According to vdW-DF3-opt2, the orthorhombic NiScP(010) surface (Pnma, orthorhombic) (film thickness 5.6 Å) has a calculated band gap Eg of 0.00 eV. At the optPBE-vdW level, ScCoZn (P31m) shows an electronic density of states near the Fermi level (within about 0.4 eV) of 0.749 states/eV per atom. At the DFT (PBEsol) level, tetragonal Pt5Ir4 (I4/mmm, tetragonal) shows a bulk modulus K of 323 GPa. At the SevenNet-l3i5 (machine-learned potential) level, the (110) surface of Sc3GaO (Cmcm) (6.4 Å film) shows a surface energy σ of 0.86 J m⁻². According to r2SCAN meta-GGA, a Ga atom occupying a C lattice site in trigonal PtK2C6N6 (P-31m, trigonal) (site fraction 1/18) has a net spin magnetic moment per cell of 1 Bohr magnetons and a maximum local spin moment of 0.611 Bohr magnetons. According to GFN1-xTB (tight binding), a neutral H interstitial in Ti2Se3 (R-3) (30-atom cell) (remark: doubtful: it relaxed to a cell whose proportions differ from the given one's by over 8%) has an electronic density of states near the Fermi level (within about 0.4 eV) of 2.474 states/eV per atom. According to HSE06 hybrid DFT, a neutral Hg-on-Cd antisite defect (site 1 of 4) in monoclinic HgCd4MgS6 (Cm, monoclinic) (36-atom supercell) has an average outward displacement of the defect's nearest neighbors of 0.015 Å and a displacement d_max of the most displaced host atom of 0.016 Å. According to HSE06 hybrid DFT, a Te atom occupying a Cu lattice site in chalcopyrite CuBS2 (site fraction 1/8) (remark: doubtful: a hybrid seldom loses a moment, so this one has probably kept a false state from its start) has a calculated largest gap near EF of 1.065 eV, a calculated energy of the lowest unoccupied state relative to the highest occupied state of 0.000 eV, a net spin magnetic moment per cell of 0.000 Bohr magnetons and a maximum local spin moment of 0.000 Bohr magnetons. In the lab, undoped CuBS2 (I-42d) shows a band gap of 3.61 eV (powder, UV-Vis diffuse reflectance). According to DFT (PBEsol), the monoclinic Sn4AuPd2(110) surface (C2/m, monoclinic) (film thickness 3.7 Å) has an electronic density of states near the Fermi level (within about 0.2 eV) of 0.650 states/eV per atom. At the DFT (PBEsol) level, monoclinic Pt2La3Si4 (C2/m, monoclinic) shows a θD from elastic constants of 300.7 K. At the HSE06 hybrid DFT level, the hexagonal Ir3ZrY2(10-10) surface (P63/mmc, hexagonal) (film thickness 14.6 Å) (remark: doubtful: it includes the strain energy of another functional's geometry) shows a surface energy σ of 1.89 J m⁻². According to DFT (PBEsol), the orthorhombic Sc3CAs(100) surface (Cmcm, orthorhombic) (film thickness 5.3 Å) has an E_vac − EF of 3.09 eV. According to MGGAC, a neutral O interstitial defect in orthorhombic Ti3CS (Cmcm, orthorhombic) (30-atom supercell) has an electronic density of states near the Fermi level (within about 0.4 eV) of 0.417 states/eV per atom. According to DFT (PBEsol), the (001) surface of Fe3Si4 (C2/m) (8.9 Å film) has an electronic density of states near the Fermi level (within about 0.2 eV) of 0.735 states/eV per atom, a degree of spin polarisation around EF of -21.50 % and a maximum local spin moment of 1.539 Bohr magnetons. According to r²SCAN+D3(BJ), HfZrTiPtS8 (P2/m) has a mean atomic volume of 20.8 Å^3/atom. At the MS0 level, PuCl3 (P63/m) shows a maximum local spin moment of 5.031 Bohr magnetons. At the r2SCAN meta-GGA level, a neutral H interstitial defect in tetragonal Ga5ZnO8 (I-4m2, tetragonal) (pure-element reservoirs, 28-atom supercell) shows an E_f of 0.36 eV. At the HSE06 hybrid DFT level, monoclinic ordered Zr0.25Ti0.75O2 (Cm, monoclinic) shows an energy of mixing ΔE_mix (reference states: TiO2 and ZrO2, both in space group C2/m) of 16.28 meV atom⁻¹. At the r²SCAN+SOC level, the monoclinic AlAg2(001) surface (C2/c, monoclinic) (film thickness 6.9 Å) (remark: doubtful: it includes the strain energy of another functional's geometry) shows a surface energy σ of 0.90 J m⁻². At the r2SCAN meta-GGA level, a Ga atom occupying a Ge lattice site in tetragonal V2Sc2Ge2N (I4/mmm, tetragonal) (site fraction 1/10) (remark: doubtful: the cells may differ in a second way, such as a distortion that only some of them made, so their differences needn't come from the stated change) shows an electronic density of states near the Fermi level (within about 0.4 eV) of 0.730 states/eV per atom. According to r2SCAN meta-GGA, an I atom occupying a Te lattice site in rhombohedral Y8GeTe3Se3 (R-3m, rhombohedral) (site fraction 1/6) has a lattice constant a of 8.318 Å, a c of 21.01 Å, a mean distance between the dopant and its 6 nearest neighbours of 3.201 Å and a relative change in mean atomic volume of 0.352 %. According to HSE12s, the (100) surface of Sc5AsSe5 (C2/m) (17.1 Å film) has a calculated band gap Eg of 0.00 eV. At the DFT-LDA level, a neutral Al-on-Mg antisite defect in rhombohedral Al2Mg3Se6 (R3, rhombohedral) (pure-element reservoirs, 33-atom supercell) (remark: doubtful: it includes the strain energy of another functional's geometry) shows an E_f of 2.23 eV. According to HSE06+D3(BJ), triclinic ZrHfSeTe3 (P1, triclinic) has a calculated band gap Eg of 0.00 eV. At the DFT (PBEsol) level, a Cd atom occupying a Mg lattice site (14-fold site) in rhombohedral CuAuRh2Mg4 (R-3m, rhombohedral) (site fraction 1/16) shows a substitutional energy of 0.49 eV. At the TM level, the (001) surface of CaAuAl2 (Cmcm) (10.5 Å film) shows an E_vac − EF of 4.15 eV. According to revTPSS, Sn3C5 (P-43m) has an enthalpy of formation of 1.05 eV/atom. At the DFT (PBEsol) level, orthorhombic CaAs2 (Pnma, orthorhombic) (remark: without LO-TO splitting) shows a highest-frequency Γ mode without LO–TO splitting of 233 cm⁻¹. According to DFT (PBEsol), tetragonal Ga4Ca (I4/mmm, tetragonal) has an electronic density of states near the Fermi level (within about 0.2 eV) of 0.205 states/eV per atom. According to PBEsol+D3, the high-temperature BaSiO3(001) surface (film thickness 18.7 Å) (remark: doubtful) has a calculated minimum direct energy gap of 4.492 eV. At the DFT (PBEsol) level, the (100) surface of La2FeAlO6 (I4/m) (10.8 Å film) (remark: not the ground state) shows a magnetic moment per atom of 0.50 Bohr magnetons per atom. According to HSE06 hybrid DFT, the trigonal ZnHg2CdS4(11-20) surface (P3m1, trigonal) (film thickness 6.1 Å) has an average nearest-neighbour interatomic distance of 2.412 Å, a geometric slab thickness excluding atomic radii of 4.518 Å and a minimum interatomic distance of 2.268 Å.